First-principles data

ErScSeS2 [Pnma] | r2SCAN | volume 22.2 Å³/atom
CaZnP2 [P2_1/m] | r2SCAN | volume 19.4 Å³/atom
Ca3LaO4 [R-3m] | r2SCAN | volume 14.6 Å³/atom
Ta2W3Si10 [I4/mmm] | optB88-vdW | volume 14.2 Å³/atom
Rb2LiAlF6 [Fm-3m] | r2SCAN | volume 13.2 Å³/atom
Ge7Se [P2/m] | HSE06 | volume 24.5 Å³/atom
Li2Ti4C5 [P-3m1] | PBEsol | volume 9.8 Å³/atom
MgHg2 [I4/mmm] | PBEsol | volume 21.1 Å³/atom; vs experiment: volume = 21.60 Å³/atom (diffraction)
La3CuO [Pnma] | r2SCAN | volume 24.4 Å³/atom
KFe2P2 [I4/mmm] | r2SCAN | volume 19.6 Å³/atom
ScTc2 [P63/mmc] | r2SCAN | volume 16.8 Å³/atom
Sc3NiH4 [P4/mmm] | r2SCAN | volume 10.7 Å³/atom
CsAuAl2Te4 [C2/c] | r2SCAN | volume 40.2 Å³/atom
V6ON5 [P-62m] | r2SCAN | volume 8.5 Å³/atom
Y3N2 [Pnma] | r2SCAN | volume 18.3 Å³/atom
LiCa3Al6O12 [R3m] | r2SCAN | volume 16.4 Å³/atom